First-principles data

| Compound | Symmetry | Theory | Formation enthalpy [eV per atom] | observed |
|---|---|---|---|---|
| jalpaite Ag3CuS2 | - | rVV10 | -0.1 | - |
| rock-salt NbC | Fm-3m | r2SCAN+D3 | -0.7 | formation enthalpy -33.7 kcal/mol (B1, 298 K) |
| MnNi | #123 | vdW-DF3-opt2 | -0.2 | - |
| corundum-type V2O3 | #167 | HSE06+D3 | -2.7 | formation enthalpy -1238 kJ/mol (298 K) |
| LaCu2 | #191 | vdW-DF2 | -0.4 | - |
| Pb2Nb2O3(SeO3)4 | #15 | BLYP | -1.5 | - |
| ottemannite Sn2S3 | Pnma | r2SCAN+D3 | -0.5 | formation enthalpy -254.5 kJ/mol (powder, 298 K, Knudsen effusion mass loss) |
| CsErZnSe3 | #63 | rev-vdW-DF2 | -1.4 | - |
| L12 LaPd3 | #221 | r2SCAN+D4 | -0.8 | - |
| BiSeI | #62 | DFT (r2SCAN) | -0.5 | formation enthalpy -102.7 kJ/mol (powder, 298 K, EMF of concentration cells) |
| Hf2SnC MAX phase | #194 | DFT-PBEsol | -0.8 | - |
| RbBi2 | #227 | vdW-DF2 | -0.3 | - |
| CaCu5-type LaNi5 | #191 | r2SCAN+D4 | -0.2 | formation enthalpy -159 kJ/mol (298 K, aluminium solution calorimetry) |
| ThRh3 | #221 | r2SCAN+D4 | -0.7 | formation enthalpy -321.7 kJ/mol (cubic, 298 K) |
| LiV3O8 | #11 | RPBE | -2.2 | - |
| KAg2SbS4 | #121 | optB88-vdW | -0.4 | - |
| NaCl-type SrTe | - | optB86b-vdW | -1.8 | - |
| lead hexaferrite (PbFe12O19) | - | r2SCAN0 | -2.0 | - |
| chalcopyrite CdGeP2 | #122 | r2SCAN+rVV10 | -0.2 | formation enthalpy -97.2 kJ/mol, or -0.252 eV/atom |
| h-HoMnO3 | - | optB88-vdW | -3.0 | - |
| layered LiVO2 | #166 | r2SCAN+U | -2.5 | - |
| cubic Laves phase LuAl2 | Fd-3m | r2SCAN+D3 | -0.6 | - |
| Heusler Ni2NbGa | #225 | PBE0 | -0.4 | - |
| orthorhombic LiBH4 | - | vdW-DF3-opt2 | -0.4 | formation enthalpy -190.8 kJ/mol (298 K) |